| crystal | symmetry | method | theoretical band gap [eV] | expt. |
|---|---|---|---|---|
| cubic Sb2O3 | Fd-3m, #227 | r2SCAN+rVV10 | 3.40 | band gap 4.2 eV (senarmontite) |
| orthorhombic La2Si2O7 | Pnma, #62 | HSE06 hybrid DFT | 6.79 | - |
| tetragonal Rb6PdH2 | I4/mmm, #139 | r2SCAN+rVV10 | 0.00 | - |
| cubic CsW2(NO2)F14 | Pa-3, #205 | HSE06 hybrid DFT | 5.71 | - |
| tetragonal LuNbO4 | I4_1/amd, #141 | HSE06 hybrid DFT | 5.74 | - |
| rhombohedral Rb6ZnTl6Sn6 | R-3, #148 | HSE06 hybrid DFT | 0.65 | - |
| sulvanite Cu3VS4 | P-43m | r2SCANh | 1.86 | optical gap 1.3 eV (at an unstated temperature, by infrared absorption) |
| tetragonal Cu2BeGe2Si3As8 | P-4, #81 | HSE06 hybrid DFT | 0.56 | - |
| Cs2BaSb | F-43m | r2SCAN meta-GGA | 0.00 | - |
| V2O5 | P4 | HSE06 hybrid DFT | 2.62 | V2O5 (orthorhombic alpha-V2O5, Pmmn): optical gap 2.47 eV (powder, UV-Vis absorption) |
| monoclinic CsSbTe4 | P2_1/c, #14 | HSE06 hybrid DFT | 0.38 | - |
| triclinic ordered LiW2O4I1.5Br3.5 | P-1, #2 | G0W0 with spin-orbit coupling | 1.20 | - |